Calculated properties

Experimentally, NaSbS2 (P-1) has a volume of 23.95 Å³/atom (diffraction).
Task: estimate the r2SCAN-L result for monoclinic NaSbS2.
Answer: volume 24.2 Å³/atom

In the lab, AgTe (Pnma) shows a band gap of 0.73 eV (orthorhombic).
Task: estimate the r2SCAN+rVV10 with independent particles and HSE06's gap, where absorption reaches 1 per μm result for AgTe (Pnma) (on the r2SCAN+rVV10 structure).
Answer: calculated optical gap 0.95 eV